| compound | space group | case | functional | remark | result | observed |
|---|---|---|---|---|---|---|
| Ag2InSbSe4 | Cmme, orthorhombic | - | PBEsol | - | volume per atom 22.3 Å^3/atom | - |
| AuTePSe | R3m, rhombohedral | - | RPA@r²SCAN | - | enthalpy of formation 0.24 eV/atom | - |
| Re2MoSe2Te4 | P3m1, trigonal | - | HSE06 | doubtful: it includes the strain energy of another functional's geometry | enthalpy of formation -0.07 eV/atom | - |
| AlAsSiS | P3m1 | +1% biaxial strain in the (0001) plane | LAK | - | hole effective mass (harmonic mean over directions) 0.552 m_0; optical transition energy (median) 5.476 eV | - |
| Li3Ag2Cu | Amm2, orthorhombic | - | r2SCAN | - | calculated band gap 0.00 eV | - |
| PdTe5 | C2/m, monoclinic | +2% (001) biaxial strain, out-of-plane dimension fixed | PBEsol | doubtful: it relaxed to a cell whose proportions differ from the given one's by over 8% | spectral reflectance at 589 nm 77.68 %; RI at 589 nm 1.995; k at 589 nm 5.176; RI at 193 nm 1.603; k at 193 nm 1.579 | - |
| BaCaTaNbO6 | F-43m, cubic | - | MACE-MPA-0 (machine-learned potential) | - | volume per atom 13.6 Å^3/atom | - |
| NiWSe4 | P2/c, monoclinic | - | PBEsol | - | volume per atom 18.5 Å^3/atom | - |
| ZrVS3Se | Pm, monoclinic | - | rVV10 | - | volume per atom 21.2 Å^3/atom | - |
| C34H20F4O2 | P-1, triclinic | at 1.5 GPa | mBEEF | doubtful | hole effective mass (harmonic mean over directions) 1.602 m_0 | - |
| V3C | Pnma | - | r2SCAN | - | bulk modulus B 245 GPa | - |
| Mn3Ge | P63/mmc, hexagonal | at 4 GPa | SOGGA | - | DOS within ~0.2 eV of E_F 1.276 states/eV per atom; spin polarisation near the Fermi level 54.12 %; maximum local spin moment 1.415 Bohr magnetons | Mn3Ge (P63/mmc): ordered moment = 2.2 μB (for Mn, give or take 0.1, at 10 K, by polarised neutron diffraction, on a single crystal) |
| BaPd2Sb2 | I4/mmm | +3.6% uniaxial strain along [100], other dimensions held | PBEsol | - | DOS within ~0.2 eV of E_F 0.424 states/eV per atom; E(ε) − E(0) 12.04 meV per atom; tension-positive uniaxial stress 4.306 GPa | - |
| Hf3Ti5C4S2O2 | Pm | - | MACE-MPA-0 (machine-learned potential) | - | volume per atom 12.3 Å^3/atom | - |
| CrPt | P4/mmm, tetragonal | - | PBEsol | - | volume per atom 13.4 Å^3/atom | - |
| Hf2VS6 | R-3, rhombohedral | - | vdW-DF2 | doubtful | DOS within ~0.2 eV of E_F 0.514 states/eV per atom | - |